DFT results

| crystal | space group | system | theory | remark | result | observed |
|---|---|---|---|---|---|---|
| A7 antimony | - | -0.5% equibiaxial strain in (0001) | PET-MAD-S 1.6 (machine-learned potential) | - | strain energy E_s 0.336 meV atom⁻¹; mean in-plane stress σ_∥ (positive = tensile) -0.333 GPa | - |
| EuAg4C4 | P42/n | - | PBE+U | - | magnetic moment per atom 0.78 μB per atom | - |
| TaVSe5 | I4mm | - | LDA | - | DOS near E_F (about ±0.2 eV) 0.709 states/eV per atom; max. atomic spin moment m_s 0.000 Bohr magnetons | - |
| ClCrP | - | atomically thin sheet, uniaxial strain of +1% in the sheet plane, transverse to the shortest primitive vector | WC | - | magnetic moment per atom 0.67 μB per atom | - |
| ordered Ge₀.₅Sn₀.₅Se₂ | - | atomically thin sheet | PBE | - | lattice parameter a 3.757 Å; length of lattice vector b 6.508 Å; average nearest-neighbour interatomic distance 2.628 Å; vertical height h between the lowest and highest atoms 3.142 Å; shortest Sn–neighbor distance in the first coordination shell 2.719 Å; maximum first-shell bond length around tin 2.727 Å | - |
| ordered Hf₀.₅Zr₀.₅S₂ | #164 | under uniaxial strain of -0.8% in the [11̄00] direction | LDA (VWN) | doubtful | electron effective mass m* 0.51 m₀ | - |
| GeSc2SeTe3 | - | sheet | AM05 | doubtful: it includes the strain energy of another functional's geometry | formation energy per atom -0.94 eV/atom | - |
| FeMnNi₆ | #123 | - | r2SCAN | - | magnetic moment per atom 1.32 μB per atom | - |
| rock-salt aluminum arsenide | #225 | - | PET-MAD-S 1.6 (machine-learned potential) | without LO-TO splitting | highest Γ-point phonon frequency 194 cm^-1 | AlAs (zinc blende, F-43m): highest zone-centre phonon = 363 cm⁻¹ (Raman) |
| lanthanum ferrite | #62 | +2.25% equibiaxial strain in (010) | PET-OMat-S (machine-learned potential) | - | strain energy E_s 9.888 meV atom⁻¹; mean in-plane stress σ_∥ (positive = tensile) 5.476 GPa | - |
| Pb2SeTe | R-3m | at 0.5 GPa | PET-MAD-S 1.6 (machine-learned potential) | - | lowest optical phonon frequency at Γ (imaginary shown as negative) 40.48 cm^-1 | - |
| AlCuFeGa | #99 | under 8 GPa | PBE | - | cell volume per atom 12.1 Å³/atom | - |
| Al₂Cu₉Ru | #164 | under 2.5 GPa | PBEsol | - | DOS near E_F (about ±0.4 eV) 0.468 states/eV per atom | - |
| CaGe₂S₅Si | #8 | - | PBEsol | - | calculated minimum direct band gap 1.117 eV | - |
| niobium phosphide | #109 | - | r2SCAN | without LO-TO splitting | highest Γ-point phonon frequency 390 cm^-1 | highest zone-centre phonon = 389.2 cm⁻¹ (non-centrosymmetric body-centred tetragonal (NbAs type), single crystal, 300 K, polarized micro-Raman) |
| Mo₂Nb | #69 | - | PBE | without LO-TO splitting | highest Γ-point phonon frequency 231 cm^-1 | - |